DFT results

compound, space group, case, theory, remark, result, expt.
Fe₄N₃, No. 215, -, r²SCAN, -, formation energy 0.07 eV/atom, -
Mg2RuB2, P4/mbm, -, r²SCAN, -, shear modulus 85 GPa; Young's modulus 211 GPa, -
CsFeZrF7, Cmcm, -, r2SCAN+U, the magnetic order is undecided, largest atomic moment 3.51 μB; magnetisation 0.30 T; lead of parallel spins over the best other order 0.0 meV per magnetic atom, -
TlAgCd₂Te₃, No. 160, -, HSE06, -, theoretical band gap 0.35 eV, -
Ba₂Sr₂As₂Te, No. 194, -, r2SCAN+rVV10, -, density 4.48 g/cm³; cohesive energy 3.95 eV/atom, -
CsCrVF₆, No. 74, -, r2SCAN+U, -, volume 15.8 Å³/atom, -
CdGeN2, I-42d, -, r²SCAN, -, mass that the first step takes up as O2 15.0 %, -
LiVO₂, No. 36, -, r2SCAN+U, -, net magnetic moment 0.00 μB/atom, -
LiCa₂AuN₂, No. 136, -, r²SCAN, -, net magnetic moment 0.00 μB/atom, -
manganosite (manganous oxide), -, -, r²SCAN, -, theoretical band gap 1.70 eV, band gap = 3.6 eV
HfGeS₃, No. 62, -, HSE06, -, theoretical band gap 1.69 eV, -
PdZr₂S₄, No. 6, NSP calculation, r2SCAN+rVV10, -, formation energy -1.53 eV/atom, -
KNa₂Bi, No. 225, -, HSEsol, -, theoretical least direct gap 0.51 eV; density 4.11 g/cm³; energy above competing phases -9 meV/atom, -
Ca2AuZnGe2, Pmc21, -, GGA-PBE, -, volume 22.5 Å³/atom, -
CoFe₄Al₃O₁₂, No. 146, -, r2SCAN+U, -, volume 9.3 Å³/atom, -
Cs₂MnRhH₆, No. 12, -, r²SCAN, -, largest atomic moment 3.48 μB; magnetisation 0.26 T; lead of parallel spins over the best other order 2 meV per magnetic atom, -
Mn₃CrS₃Cl₃, No. 12, -, GGA-PBE, -, density 3.27 g/cm³; energy above competing phases 57 meV/atom; cohesive energy 3.75 eV/atom, -
VOBr, R-3, -, GGA-PBE, -, formation energy -1.50 eV/atom, -
rhombohedral rubidium germanium tribromide, No. 160, -, r²SCAN, -, density 3.66 g/cm³; energy above competing phases 17 meV/atom; cohesive energy 2.91 eV/atom, -
BaIn2Ge2, Pnma, -, r²SCAN, -, formation energy -0.44 eV/atom, -
Pb2FeNbO6, Amm2, -, r2SCAN+U, -, volume 13.6 Å³/atom, -
MnRuIrSb, F-43m, -, r²SCAN, -, net magnetic moment 1.25 μB/atom, -
P4N3Cl11, P1, -, r²SCAN, -, theoretical band gap 3.47 eV, -
GdAlO3 perovskite, Pnma, -, r²SCAN, -, volume 10.4 Å³/atom, "volume = 10.38 Å³/atom (295 K, diffraction)"